Ag2F5 [No. 2] was studied in hybrid DFT (HSE06), where its calculated band gap equals 1.9 eV. Within hybrid DFT (HSE06), Sr3Sb2O6 [P-1] is found to have a calculated band gap of 3.7 eV. Within DFT (r2SCAN), Mn3Si [No. 139] is found to have a heat of formation of -0.3 eV atom⁻¹. Measurements on Mn3Si (Fm-3m) find a formation enthalpy of -103 kJ/mol, or -0.268 eV/atom (298 K). Within diffusion Monte Carlo on cohesion (with LDA's fixed nodes), CsPOS2 [Immm] is found to have a diffusion Monte Carlo cohesive energy of 3.89 eV atom⁻¹. Y3VO6 [R-3] was studied in DFT (r2SCAN) (remark: the magnetic order is undecided), where its max. atomic moment equals 1.58 μB, its μ_0M_s equals 0.17 T and its E(lowest non-FM order) − E(FM) equals 0.0 meV per magnetic atom. Within DFT (r2SCAN), FeYO3 [No. 194] is found to have a calculated density of 5.11 g/cc, an energy relative to the most stable decomposition products of 38 meV atom⁻¹ and an atomisation energy per atom of 6.24 eV atom⁻¹. In experiments on FeYO3 (perovskite, Pnma), the density is 5.667 g/cm³ (from unit-cell volume). Within DFT (r2SCAN), Al2Sr3O6 [No. 15] is found to have a mean atomic volume of 14 Å3/atom. Within HSE06 without dispersion (on r2SCAN+rVV10's structures), orthorhombic SiP [Cmc21] (scheme: MBD, parts: layers) is found to have an exfoliation energy per unit area from dispersion-uncorrected HSE06 of -1.4 meV Å⁻². Within hybrid DFT (HSE06), ZrSiO4 [No. 141] is found to have a mean atomic volume of 11 Å3/atom. In the lab, it shows a volume of 10.95 Å³/atom (diffraction). Within DD-r2SCANH with spin-orbit coupling, ScAgBa2O4 [No. 123] is found to have an energy by which the lowest direct gap exceeds the band gap with the DD-r2SCANH functional of 0.19 eV. AgMgFeF6 [P-31c] was studied in hybrid DFT (HSE06) (remark: the magnetic order is undecided), where its max. atomic moment equals 4.12 μB, its μ_0M_s equals 0.00 T and its E(lowest non-FM order) − E(FM) equals 0.0 meV per magnetic atom. Gd2IrHg [P4/mmm] was studied in r2SCAN+rVV10, where its calculated density equals 12.83 g/cc, its energy relative to the most stable decomposition products equals 5 meV atom⁻¹, its atomisation energy per atom equals 4.88 eV atom⁻¹ and its total density of states (TDOS) at EF equals 0.65 per eV per atom. Ru3Tc [No. 194] was studied in DFT (r2SCAN), where its calculated density equals 12.21 g/cc, its energy relative to the most stable decomposition products equals -20 meV atom⁻¹, its atomisation energy per atom equals 6.35 eV atom⁻¹ and its total density of states (TDOS) at EF equals 0.73 per eV per atom. Gd2SCl4 [No. 15] was studied in r2SCAN+rVV10 (remark: the magnetic order is undecided), where its max. atomic moment equals 6.97 μB, its μ_0M_s equals 0.00 T and its E(lowest non-FM order) − E(FM) equals -1 meV per magnetic atom. Within diffusion Monte Carlo on cohesion (with LDA's fixed nodes), Ba3As14 [No. 14] is found to have a diffusion Monte Carlo cohesive energy of 3.24 eV atom⁻¹. Within DFT (r2SCAN), TiNi2O4 [No. 227] is found to have a calculated lowest direct bandgap of 2.36 eV.